First-principles data

GaAsO3 (R-3, rhombohedral) | r²SCAN+rVV10 | heat of formation -1.70 eV per atom
BaRhO3 (P63/mmc, hexagonal) | DFT-PBE | mass density 6.51 g/cm^3 | cohesion energy 5.05 eV per atom | DOS at EF 0.61 per eV per atom
BeAlP2 (I-42d) | DFT-r2SCAN | mass density 2.29 g/cm^3 | E_hull (compound itself excluded from the hull) 241 meV per atom | cohesion energy 3.85 eV per atom | DOS at EF 0.43 per eV per atom
BiSb2Se2 (C2/m, monoclinic) | r²SCAN+D4 | volume per atom 29.7 A^3/atom
LuYSe2F2 (Immm, orthorhombic) | DFT-r2SCAN | volume per atom 24.6 A^3/atom
defect chalcopyrite CdGa2S4 | DFT-HSE06 | calculated Eg 3.37 eV; vs experiment: band gap = 3.54 eV (photoconductivity response)
monoclinic NaNiO2 | r²SCAN+U | volume per atom 9.8 A^3/atom; vs experiment: volume = 9.98 Å³/atom (diffraction)
ScPuS3 (Pnma, orthorhombic) | r²SCAN+rVV10 | mean Li half-cell voltage on discharge to 0.05 V 0.45 V | gravimetric Li capacity (0.05 V lower cut-off) 417 mAh/g | volume change on Li uptake down to 0.05 V 71 %